With MACE-MPA-0 (machine-learned potential), we obtain for GaInAs2 in P-4m2 (cell parameters taken from InGaP2) a shear modulus (Hill average) of 25.53 GPa, a Young's modulus (Hill average) of 70.06 GPa, an elastic constant C11 of 135.2 GPa, an elastic constant C12 of 54.69 GPa, an elastic constant C13 of 83.49 GPa and an elastic constant C33 of 109.3 GPa.
With PET-OMAD-S (machine-learned potential), we obtain for rock-salt lanthanum arsenide in Fm-3m a shear modulus (Hill average) of 18.14 GPa, a Young's modulus (Hill average) of 50.40 GPa, an elastic constant C11 of 157.6 GPa, an elastic constant C12 of 34.45 GPa and an elastic constant C44 of 5.36 GPa.
Calculations on TiGe in F-43m (cell parameters taken from SnGe) with PET-OMat-S (machine-learned potential) yield a shear modulus (Hill average) of 0.31 GPa, a Young's modulus (Hill average) of 0.940 GPa, an elastic constant C11 of 25.26 GPa, an elastic constant C12 of 24.88 GPa, an elastic constant C44 of 0.44 GPa and a Poisson's ratio (Hill average) of 0.494.
Calculations on tungsten carbide in Fm-3m with PET-MAD-S 1.6 (machine-learned potential) yield a shear modulus (Hill average) of 125.2 GPa, a Young's modulus (Hill average) of 334.1 GPa, an elastic constant C11 of 726.1 GPa, an elastic constant C12 of 143.2 GPa, an elastic constant C44 of 65.21 GPa and a Poisson's ratio (Hill average) of 0.335. Experiment gives WC (P-6m2) a shear modulus of 262 GPa (298 K) and a Young's modulus of 695 GPa. Experiment gives WC (hexagonal, P-6m2) a Poisson's ratio of 0.22.
Calculations on FeSrO2 in P4/mmm with CHGNet 0.3.0 (machine-learned potential) yield a shear modulus (Hill average) of 39.54 GPa, a Young's modulus (Hill average) of 101.5 GPa, an elastic constant C11 of 176.1 GPa, an elastic constant C12 of 90.58 GPa, an elastic constant C13 of 33.81 GPa and an elastic constant C33 of 95.76 GPa.
Calculations on ZrHf3Si8 in Cm with SevenNet-l3i5 (machine-learned potential) yield a shear modulus (Hill average) of 70.58 GPa and a Young's modulus (Hill average) of 179.2 GPa.
Calculations on Ir3LaGeSi in P63/mmc with PET-OMat-S (machine-learned potential) yield a shear modulus (Hill average) of 97.20 GPa, a Young's modulus (Hill average) of 247.9 GPa, a highest zone-centre vibration of the computed cell of 407.9 cm⁻¹ and an energy relative to the P-6m2 order of 7.253 meV/atom.
With Stillinger-Weber (force field), we obtain for Zn3SeTe2 in P3m1 a shear modulus (Hill average) of 28.27 GPa, a Young's modulus (Hill average) of 74.68 GPa, an elastic constant C11 of 114.5 GPa, an elastic constant C12 of 54.16 GPa, an elastic constant C13 of 45.30 GPa and an elastic constant C33 of 107.4 GPa.
With MACE-MPA-0 (machine-learned potential), we obtain for AlGa7P6Sb2 in Pm a shear modulus (Hill average) of 36.42 GPa and a Young's modulus (Hill average) of 92.93 GPa.
Calculations on TiIn2MgS6 in R3 with PET-OMat-S (machine-learned potential) yield a shear modulus (Hill average) of 24.75 GPa, a Young's modulus (Hill average) of 66.44 GPa, an elastic constant C11 of 115.1 GPa, an elastic constant C12 of 60.96 GPa, an elastic constant C13 of 44.75 GPa and an elastic constant C33 of 104.4 GPa.
With SevenNet-l3i5 (machine-learned potential), we obtain for InCoAu2 in P3m1 a shear modulus (Hill average) of 11.71 GPa, a Young's modulus (Hill average) of 34.09 GPa, an elastic constant C11 of 131.9 GPa, an elastic constant C12 of 111.4 GPa, an elastic constant C13 of 125.8 GPa and an elastic constant C33 of 191.4 GPa.
With PET-OMat-S (machine-learned potential), we obtain for Ni2PtRu2Si10 in R3m a shear modulus (Hill average) of 32.31 GPa, a Young's modulus (Hill average) of 90.35 GPa, an elastic constant C11 of 186.8 GPa, an elastic constant C12 of 122.1 GPa, an elastic constant C13 of 126.9 GPa and an elastic constant C33 of 207.8 GPa.
With SevenNet-0 (machine-learned potential), we obtain for SnHfSi2O8 in C2 a shear modulus (Hill average) of 16.55 GPa and a Young's modulus (Hill average) of 41.88 GPa.
Calculations on CuCaSi in P-62m with SevenNet-0 (machine-learned potential) yield a shear modulus (Hill average) of 29.21 GPa, a Young's modulus (Hill average) of 77.59 GPa, an elastic constant C11 of 103.5 GPa, an elastic constant C12 of 52.97 GPa, an elastic constant C13 of 63.16 GPa and an elastic constant C33 of 114.5 GPa.
Calculations on CdSe in P63/mmc (on the lattice of CdS) with DFT-PBEsol yield a shear modulus (Hill average) of 24.64 GPa, a Young's modulus (Hill average) of 69.25 GPa, an elastic constant C11 of 145.3 GPa, an elastic constant C12 of 105.8 GPa, an elastic constant C13 of 105.5 GPa and an elastic constant C33 of 180.9 GPa. As measured, unstrained CdSe (P63mc) has a shear modulus of 15.29 GPa (polycrystal, 295 K, from pulse-echo speeds of sound) and a Young's modulus of 42 GPa.
Calculations on InGaAlAs3 in P3m1 with GFN1-xTB (tight binding) yield a shear modulus (Hill average) of 17.69 GPa, a Young's modulus (Hill average) of 48.35 GPa, an elastic constant C11 of 92.30 GPa, an elastic constant C12 of 45.77 GPa, an elastic constant C13 of 42.63 GPa and an elastic constant C33 of 96.85 GPa.